In7Ga24BN32 [P-43m] was studied in r2SCANh, where its calculated band gap equals 2.2 eV. Zn$_8$Sc$_{15}$SbO$_{32}$ [R$\bar{3}$m] was studied in HSE, where its calculated band gap equals 2.6 eV. Within r²SCAN, post-perovskite CaRhO$_3$ is found to have a calculated band gap of 0.0 eV. Within DD-RSH-CAM with spin-orbit coupling, alpha-Hg$_2$MoO$_4$ is found to have a calculated band gap of 3.0 eV. Within r2SCANh, Ag$_3$PS$_4$ [Pmn2$_1$] is found to have a calculated band gap of 2.2 eV. Experiment gives it a band gap of 2.43 eV (powder, diffuse reflectance). Within r2SCAN+rVV10, RbHf4S8 [R-3m] is found to have a calculated band gap of 0.0 eV. grumiplucite (Bi$_2$HgS$_4$) was studied in DD-RSH-CAM with spin-orbit coupling, where its calculated band gap equals 1.4 eV. Experiment gives Bi2HgS4 (C2/m) a band gap of 1.41 eV (powder, diffuse reflectance). Zn$_3$P$_2$S$_8$ [P$\bar{4}$n2] was studied in an optimally tuned hybrid with spin-orbit coupling, where its calculated band gap equals 4.1 eV. In the lab, Zn3P2S8 (P-4n2) shows a band gap of 3.12 eV (optical).